* Rb4RhO5 (I4), N substituting for O (site 1 of 2), 1 in 15: PBEsol computed maximum gap around the Fermi energy 0.279 eV, computed energy gap between occupied and unoccupied states 0.279 eV
* hexagonal perovskite Ba5O15Ta4, sulfur incorporated on the oxygen sublattice (site 1 of 3), 1/15 substitution: revPBE0 computed maximum gap around the Fermi energy 4.089 eV, computed energy gap between occupied and unoccupied states 4.089 eV; vs measured: undoped Ba5O15Ta4 (P-3m1): band gap = 4.5 eV (powder, diffuse reflectance)
* monoclinic ordered In0.125Al0.875P0.625As0.375 (Cm), neutral arsenic vacancy (site 2 of 3), supercell size: 32 atoms: HSE06 computed maximum gap around the Fermi energy 0.847 eV, computed energy gap between occupied and unoccupied states 0.000 eV
* Fr2LiAlF6 (P-3m1), Cs substituting for Fr, 1 in 6: r²SCAN+D4 computed maximum gap around the Fermi energy 7.625 eV, computed energy gap between occupied and unoccupied states 7.625 eV
* Eu3GaO6 (Cmc21), neutral O vacancy (site 4 of 4), 40-atom cell: HSE06 computed maximum gap around the Fermi energy 2.747 eV, computed energy gap between occupied and unoccupied states 0.050 eV, net magnetic moment of the simulation cell (spin only) 74 μ_B, largest local spin magnetic moment μ_spin 6.276 μ_B
* In3AlAs4 (P3m1), neutral In-on-Al antisite, 32-atom cell: HSE06 computed maximum gap around the Fermi energy 0.836 eV, computed energy gap between occupied and unoccupied states 0.836 eV
* Ba2LaTaO6 (R-3), Ce substituting for La, 1 in 4: r2SCAN computed maximum gap around the Fermi energy 3.725 eV, computed energy gap between occupied and unoccupied states 0.440 eV
* 8H-silicon carbide (P6_3mc), tin incorporated on the silicon sublattice (site 4 of 4), Sn doping level: 3.12%: PBEsol+D3 computed maximum gap around the Fermi energy 1.590 eV, computed energy gap between occupied and unoccupied states 1.590 eV; vs measured: undoped SiC (8H, P63mc): band gap = 2.86 eV (indirect, exciton gap)
* Ca2AgO6At (R3), neutral Ag vacancy, 40-atom cell: HSE12 (remark: doubtful) computed maximum gap around the Fermi energy 0.954 eV, computed energy gap between occupied and unoccupied states 0.954 eV, net magnetic moment of the simulation cell (spin only) 1 μ_B, largest local spin magnetic moment μ_spin 0.155 μ_B
* trigonal S8Sn3Ti (P3m1): HSE06+D3(BJ) computed maximum gap around the Fermi energy 1.370 eV, computed energy gap between occupied and unoccupied states 1.370 eV
* hexagonal Bi2Ge3O9 (P6_3/m), silicon incorporated on the germanium sublattice, 1/6 substitution: PBEsol computed maximum gap around the Fermi energy 3.041 eV, computed energy gap between occupied and unoccupied states 3.041 eV
* langasite-type Ba3Fe3NbO14Si2, germanium incorporated on the silicon sublattice, 1/4 substitution: MVS (remark: not the ground state) computed maximum gap around the Fermi energy 2.031 eV, computed energy gap between occupied and unoccupied states 2.031 eV
* Ge2Bi2S2Te3 (R3m), P substituting for S (next to 3 Bi), 1 in 8: LDA computed maximum gap around the Fermi energy 0.325 eV, computed energy gap between occupied and unoccupied states 0.000 eV
* trigonal PtS3Se5Sn3 (P3m1), bismuth incorporated on the platinum sublattice, 1/4 substitution: r2SCAN (remark: doubtful: the moment doesn't fit the electron count, so bands are partly filled on this k-mesh) computed maximum gap around the Fermi energy 0.408 eV, computed energy gap between occupied and unoccupied states 0.000 eV
* orthorhombic GdPS (Pnma), iodine incorporated on the sulfur sublattice (site 2 of 2), 1/16 substitution: r2SCAN computed maximum gap around the Fermi energy 0.295 eV, computed energy gap between occupied and unoccupied states 0.000 eV
* trigonal O6PtSrW (P312), neutral interstitial fluorine atom, supercell size: 27 atoms: optB86b-vdW (remark: doubtful) computed maximum gap around the Fermi energy 1.396 eV